Simulation summary

When an isolated sheet of rhombohedral Sb2 Se2 Te1 (space group R3m) (1 ML) is calculated with HSE06@PBE, the computed electronic band gap is 1.10 eV. We ran HSE06 hybrid DFT on trigonal Ge1 S1 Sn2 Te2 (11-20) (space group P3m1) (thickness t = 4.2 Å) and found that its computed electronic band gap is 1.55 eV. We ran HSE06+D3(BJ) on Hf2MoWO10 (space group Pm) and found that its computed electronic band gap is 1.64 eV. We ran DFT (PBEsol) on rutile RuO$_{2}$ (001) (thickness t = 6.2 Å) and found that its computed electronic band gap is 0.00 eV. Experiment gives bulk RuO2 (P42/mnm) a band gap of 0 eV (a metal, no gap). When an isolated sheet of trigonal Hf1 S1 Se1 (space group P3m1) (2 layers thick) is calculated with LDA (VWN), the computed electronic band gap is 0.50 eV. When InAlAsSb (space group Pm) is calculated with PBEsol+D3(BJ), the computed electronic band gap is 0.00 eV. When monoclinic Ga2 S2 Se1 (010) (space group Cc) (thickness t = 6.6 Å) is calculated with DFT (PBEsol), the computed electronic band gap is 1.92 eV. We ran DFT-LDA on In3GaTe2Se2 (space group Cm) (remark: doubtful: the gap is so narrow that the bands may be crossed or inverted) and found that its computed electronic band gap is 0.09 eV.